HSE06@PBE predicts that ordered Sn0.75Si0.25O2 (Immm, No. 71) has a theoretical bandgap energy of 3.27 eV.
DFT (LDA) gives CdAl2CSi (P3m1, No. 156) (external pressure of 3 GPa) a near-Fermi-level density of states (DOS, window half-width ≈ 0.2 eV) of 0.352 states/eV per atom.
MACE-MPA-0 (machine-learned potential) gives ordered Hf0.25Ti0.25Zr0.5Se2 (I-42m, No. 121) a formation energy from the elements of -1.01 eV atom⁻¹.
DFT (r2SCAN) predicts that rock-salt SnP (Fm-3m, No. 225) has a bulk elastic modulus of 81 GPa.
DFT (LDA) predicts that Ge2Sc2Te5 (P-3m1, No. 164) has a theoretical bandgap energy of 0.63 eV.
DFT-PBE gives Ga2AlAs3 (I-4m2, No. 119) an average volume per atom of 23.7 Å³ per atom.
revPBE+D3(BJ) gives zinc-blende ZnS (F-43m) (+2% uniaxial strain along [111]) a strain energy E_s of 3.013 meV per atom and a uniaxial stress (tension positive) of 2.494 GPa.
Experiment gives Pt2Si (I4/mmm) at ambient pressure a volume of 15.49 Å³/atom (diffraction). DFT (r2SCAN) predicts that Pt2Si (P6_3/mmc, No. 194) (external pressure of 20 GPa) has an average volume per atom of 13.6 Å³ per atom.
rev-vdW-DF2 gives ZrSiTe (P4/nmm, No. 129) a formation energy from the elements of -0.88 eV atom⁻¹.
hybrid DFT (HSE06) gives ordered Si0.25Ge0.75O2 (C2, No. 5) (under uniaxial strain of +2% in the [010] direction) a theoretical bandgap energy of 5.78 eV.
DFT-PBE gives a 2D slab of ordered AuGaS1.5Te0.5 a vacuum work function of 5.41 eV.
PET-OMat-S (machine-learned potential) predicts that MnCoPtNi5 (Pmmm, No. 47) (-1% equibiaxial strain in (001)) has a strain energy E_s of 2.602 meV per atom and an average in-plane stress (σ_xx + σ_yy)/2 (tensile > 0) of -3.574 GPa.
In experiments on BaZnAsF (P4/nmm), a = 4.238, c = 9.528 Å (tetragonal ZrCuSiAs-type, 300 K, powder XRD). DFT (r2SCAN) gives BaZnAsF (P4/nmm) an a of 4.235 angstrom, a lattice parameter c of 9.558 angstrom, a volumetric mass density of 5.747 g cm⁻³, a ⟨d_NN⟩ of 2.607 angstrom, a d_min(F–first shell) of 2.631 angstrom and a distance from F to its farthest first-shell neighbor of 2.631 angstrom.
DFT-PBE predicts that ordered Ga0.75Al0.25P (R3m, No. 160) has a m_e* of 0.42 mₑ.
SevenNet-l3i5 (machine-learned potential) predicts that Sr2MnVO6 (P4/mmm, No. 123) has a C44 of 75.28 GPa.
As measured, AlN (F-43m) has a smallest direct gap of 5.93 eV (film, spectroscopic ellipsometry). HSE06@PBE predicts that AlN (P6_3/mmc, No. 194) has a theoretical minimum vertical band gap of 6.521 eV.
As measured, unstrained NbOCl3 (P-421m) has a volume of 23.43 Å³/atom (diffraction). PET-OMat-S+D3(BJ) (machine-learned potential) predicts that NbOCl3 (P-42_1m, No. 113) (under uniaxial strain of +1.2% in the [100] direction) has an average volume per atom of 23.5 Å³ per atom.
DFT-PBEsol gives BiCuSeO (P4/nmm, No. 129) (external pressure of 2.5 GPa) (remark: without LO-TO splitting) a maximum zone-center phonon frequency (no LO-TO splitting) of 428 cm^-1.
PET-MAD-S 1.6 (machine-learned potential) predicts that ordered Ge0.75Si0.25 (R-3m, No. 166) has an average volume per atom of 22.2 Å³ per atom.
PBE+D3(BJ) predicts that BiF5 (I4/m, No. 87) has a bulk elastic modulus of 18 GPa.
PBE+D3(BJ) predicts that ScGa2P2As (P-6m2) has a near-Fermi-level density of states (DOS, window half-width ≈ 0.2 eV) of 0.135 states/eV per atom.
vdW-DF2 gives RuIr3O8 (R-3, No. 148) an average volume per atom of 10.6 Å³ per atom.
RPBE+U gives La2RuAlO6 (P4/mmm, No. 123) (external pressure of 3 GPa) a theoretical bandgap energy of 0.00 eV.
When PbGeO3 (phase not stated) is measured, the optical gap is 3.94 eV (powder, nanostructure, flower-like microstructures of nanorods 100-300 nm wide, optical absorption edge). hybrid DFT (HSE06) gives cubic perovskite PbGeO3 (under uniaxial strain of -1% in the [001] direction) a theoretical bandgap energy of 0.86 eV.
PBE0 gives ordered AlAs0.5Sb0.5 (R3m, No. 160) (+2% equibiaxial strain in (11-20)) a theoretical minimum vertical band gap of 1.446 eV.
PET-OMAD-S (machine-learned potential) gives SnGeSi (P-3m1, No. 164) (under uniaxial strain of -1.5% in the [11-20] direction) an average volume per atom of 25.2 Å³ per atom.
revPBE gives LuScO3 (R3m, No. 160) (under uniaxial strain of +1.5% in the [0001] direction) a theoretical minimum vertical band gap of 3.408 eV.
PET-OMat-S+D3(BJ) (machine-learned potential) gives ordered GaTe0.75Se0.25 (P3m1, No. 156) a bulk elastic modulus of 24 GPa.
PBE+D3(BJ) predicts that B6N5P (Cm, No. 8) has an a of 13.11 angstrom, a unit cell dimension b of 2.569 angstrom, a lattice parameter c of 8.754 angstrom, a volumetric mass density of 2.111 g cm⁻³, a ⟨d_NN⟩ of 1.481 angstrom and an angle between the a and c axes of the conventional cell of 117.8 °.
Experiment gives SiC (P63mc) a band gap of 3.2 eV (2H). HSEsol predicts that 2H-SiC (P63mc) (started as wurtzite) has a theoretical bandgap energy of 3.09 eV.
SevenNet-0+D3(BJ) (machine-learned potential) gives ordered AlP0.5Sb0.5 (R3m, No. 160) (ordering with Pm symmetry, 50% of pairs unlike) an energy difference ΔE with respect to the R3m ordered configuration of 0.000 meV per atom.
DFT-PBEsol predicts that NaBiS2 (R-3m, No. 166) (external pressure of 1.5 GPa) has an average volume per atom of 22.7 Å³ per atom.